Calculated properties

Crystal & Space group & System & Functional & Remark & Result & lab value \\
\hline
B1 N1 & P$\bar{6}$m2, hexagonal & (0001) plane strained biaxially by +3%, remaining dimensions unchanged & rev-vdW-DF2 & doubtful & m$_{h}$* (harmonic average over directions) 0.959 m_e & - \\
Bi1 Ga1 Ge2 Te5 & R3m, rhombohedral & in the Ge$_{2}$BiSbTe$_{5}$ lattice & LDA & - & electronic density of states near the Fermi level (within about 0.2 eV) 0.320 states/eV per atom & - \\
Pb3 S1 Sn1 Te3 & P4/mmm, tetragonal & biaxially strained by +0.5% in the (001) plane & SevenNet-l3i5 (machine-learned potential) & - & ΔE vs. the undeformed cell 0.521 meV atom⁻¹; avg. in-plane stress (+ = tension) 0.503 GPa & - \\
body-centered cubic Rb & - & under uniaxial strain of +1% in the [001] direction & PET-OMAD-S (machine-learned potential) & - & ΔE vs. the undeformed cell 0.115 meV atom⁻¹; uniaxial stress (+ tensile, − compressive) 0.024 GPa & - \\
TaIrO$_{4}$ (tantalum iridium oxide) & P2$_{1}$/c, monoclinic & pressurized to 10 GPa & HSE06@PBE & - & calculated band-gap energy 1.68 eV & - \\
In$_{2}$GaYN$_{4}$ (indium gallium yttrium nitride) & Pm, monoclinic & - & GLLB-SC & - & average electron effective mass 0.16 m_e & - \\
Mn4 Se3 Te1 & - & free-standing 2D crystal, uniaxial strain ε$_{xx}$ = -0.75%, x ∥ shortest lattice vector & WC & doubtful & workfunction 4.06 eV & - \\
Hf1 O8 Si2 Zr1 & Pmmm, orthorhombic & - & PET-OMat-S (machine-learned potential) & without LO-TO splitting & ω$_{max}$(Γ) 919 cm⁻¹ & Hf1 O8 Si2 Zr1 (alloy, I41/amd): highest zone-centre phonon = 1014 cm⁻¹ (Raman spectroscopy) \\
As1 Fe1 Li1 O4 & I$\bar{4}$, tetragonal & - & PET-OMat-S (machine-learned potential) & without LO-TO splitting & ω$_{max}$(Γ) 763 cm⁻¹ & - \\
Ge1 Pt3 Si2 Ti3 & P$\bar{6}$, hexagonal & - & PBEsol & - & ρ 10.66 g/cc; average nearest-neighbour interatomic distance 2.496 Å; a 6.430 Å; lattice parameter c 3.731 Å; Pt-site bond length averaged over the 12 nearest neighbours 2.761 Å & - \\
S3 Se1 W2 & Cm, monoclinic & pressurized to 3 GPa & GFN1-xTB (tight binding) & - & calculated lowest direct band-gap energy E$_{dir}$ 1.847 eV & - \\
Cd1 P1 Te3 & C2/m, monoclinic & under uniaxial strain of -2.25% in the [100] direction & HSE06@PBE & - & calculated band-gap energy 0.82 eV & - \\